PBEsol predicts that a neutral missing mercury atom (next to 3 Se and 1 Te) in Cd4Hg2Se5Te (Cm) (36-atom cell) has a calculated width of the largest electronic gap close to EF of 0.216 eV and a calculated highest occupied to lowest unoccupied eigenvalue gap of 0.000 eV.
PBEsol gives the (010) face of AuFeLa3 (C2/m) (3.8 Å film) a magnetization M of 0.0 μB per atom.
r2SCAN predicts that AsCr6N2P (I-42m) (remark: doubtful) has an enthalpy of formation of -0.3 eV/atom.
PBEsol gives the (001) surface of Au3CuGa2 (Pmmn) (10.8 Å film) a calculated band-gap energy of 0.0 eV.
r2SCAN predicts that Ag4CuS2 (R-3m) has an average volume per atom of 18 Å^3/atom.
vdW-DF3-opt1 gives a neutral missing tin atom in Se4SnZn2 (I-42m) (35-atom cell, from the pure elements) (remark: doubtful: it includes the strain energy of another functional's geometry) a defect formation enthalpy ΔHf of 2.7 eV.
MS-B86bl gives titanium replacing niobium in NbTa3W4 (Pmmm) (1 in 4) a DOS within ~0.4 eV of EF of 0.793 states/eV per atom.
MVS gives cadmium replacing indium in InNi3 (P6_3/mmc) (1 in 6) a DOS within ~0.4 eV of EF of 0.987 states/eV per atom, a spin polarization near the Fermi level of -60.21 % and a largest single-site spin moment (m_max) of 0.377 Bohr magnetons.
HSE06 gives As2La4SbTe (P2/m) a DOS within ~0.4 eV of EF of 0.256 states/eV per atom.
MACE-MPA-0 (machine-learned potential) predicts that AgTi2Zr3 (P4/mmm) has an elastic modulus C44 of 55.49 GPa, a Hill-averaged Poisson ratio of 0.360, a longitudinal sound velocity vl (polycrystalline) of 4.676 km s⁻¹, an isotropic aggregate VS of 2.188 km s⁻¹ and a θD from elastic constants of 268.8 K.
SevenNet-l3i5 (machine-learned potential) gives tin replacing aluminum in AlCu3Ni4 (Pmm2) (1 in 4) a ΔE_sub of 1.4 eV.
When Nb2SnO6 (C2/c) is measured, the volume is 12.87 Å³/atom (diffraction). r2SCAN predicts that Nb2SnO6 (C2/c) has an average volume per atom of 13 Å^3/atom.